First-principles data

r2SCAN+U+rVV10 gives Ca2NiO6W in P21/c a largest local moment of 1.70 μB, a magnetization of 0.00 T and a ferromagnetic stabilization energy relative to the lowest competing magnetic order of -11 meV per magnetic atom. Experimentally, it has an ordered moment of 1.94 μB (for Ni, at 10 K, by neutron diffraction, on a powder). r2SCAN predicts that Ca7Ce8CrRe8H48 in F-43m (remark: the magnetic order is undecided) has a largest local moment of 3.96 μB, a magnetization of 0.18 T and a ferromagnetic stabilization energy relative to the lowest competing magnetic order of 1 meV per magnetic atom. r2SCAN gives Mn2NbS6 in C2/m (remark: the magnetic order is undecided) a largest local moment of 2.69 μB, a magnetization of 0.00 T, an unsigned degree of spin polarisation at EF of 0.00 % and a ferromagnetic stabilization energy relative to the lowest competing magnetic order of -1 meV per magnetic atom. r2SCAN+rVV10 predicts that NdZrSb in I4/mmm (remark: 4f moments left out; the magnetic order is undecided) has a largest local moment of 0.14 μB, a magnetization of 0.06 T and an unsigned degree of spin polarisation at EF of 24 %. r2SCAN predicts that NbMo2O6 in P42/mnm has a largest local moment of 0.95 μB and a magnetization of 0.00 T. r2SCAN predicts that N2Pb3Sr7 in I4/mmm has a largest local moment of 0.59 μB, a magnetization of 0.00 T, an unsigned degree of spin polarisation at EF of 0.00 % and a ferromagnetic stabilization energy relative to the lowest competing magnetic order of -43 meV per magnetic atom. r2SCAN+U predicts that rutile-type F2Fe has a largest local moment of 3.45 μB, a magnetization of 0.00 T and a ferromagnetic stabilization energy relative to the lowest competing magnetic order of -19 meV per magnetic atom. Experiment gives it an ordered moment of 4.05 μB (rutile, powder, for Fe, neutron diffraction). Experiment gives F2Fe (amorphous) a saturation moment per atom of 1.3 μB (film, approximate; saturated at high field, below 21 K, magnetization). r2SCAN+U gives HoFeO3 in Pnma (remark: 4f moments left out) a largest local moment of 3.93 μB, a magnetization of 0.00 T and a ferromagnetic stabilization energy relative to the lowest competing magnetic order of -205 meV per magnetic atom. In experiments on HoFeO3 (Pnma), the ordered moment is 7.25 μB (for Ho, 1.25 K) and the saturation magnetisation is 0.0091 T (orthorhombically distorted perovskite). r2SCAN+rVV10 gives Ga16In15RuSb32 in C2 (remark: the magnetic order is undecided) a largest local moment of 0.47 μB, a magnetization of 0.00 T and a ferromagnetic stabilization energy relative to the lowest competing magnetic order of -3 meV per magnetic atom. r2SCAN predicts that Sc8Pd2Pt in C2/m (remark: the magnetic order is undecided) has a largest local moment of 0.17 μB, a magnetization of 0.04 T, an unsigned degree of spin polarisation at EF of 9 % and a ferromagnetic stabilization energy relative to the lowest competing magnetic order of 1 meV per magnetic atom. r2SCAN gives hexagonal Laves phase Fe2Hf a largest local moment of 2.56 μB, a magnetization of 0.98 T, an unsigned degree of spin polarisation at EF of 15 % and a ferromagnetic stabilization energy relative to the lowest competing magnetic order of 141 meV per magnetic atom. In experiments on Fe2Hf (Fd-3m), the net moment is 1.12 μB/atom (at 4.2 K). r2SCAN gives Co3Ga2Mn3 in Pmmm (remark: the magnetic order is undecided) a largest local moment of 3.58 μB, a magnetization of 1.75 T, an unsigned degree of spin polarisation at EF of 22 % and a ferromagnetic stabilization energy relative to the lowest competing magnetic order of 2 meV per magnetic atom.